Computed values

| compound | space group | case | theory | mean atomic volume [Å³ per atom] | lab value |
|---|---|---|---|---|---|
| β-MgAgSb | P4/nmm | - | SCAN | 22 | MgAgSb (I-4c2): volume 22.27 Å³/atom (diffraction) |
| Li2PbGeSe2S2 | Fmm2 | - | PET-OMAD-S (machine-learned potential) | 22 | - |
| tin selenide Sn2Se3 | C2/m | - | DFT (LDA) | 24 | - |
| cubic AlSb | - | +1% [110] uniaxial strain | DFT-HSE06 | 30 | unstrained AlSb (F-43m): volume 28.86 Å³/atom (diffraction) |
| strontium rhodium germanide SrRhGe3 | I4mm | under 7.5 GPa pressure | vdW-DF2 | 21 | - |
| titanium tantalum antimonide TiTaSb | I4/mmm | - | rev-vdW-DF2 | 20 | - |
| ordered AlP0.6As0.4 | Imm2 | under 1 GPa pressure | PBEsol+D3 | 21 | - |
| CdZnSe2 | P-4m2 | +2% biaxial strain in the (001) plane | DFT-PBEsol | 25 | - |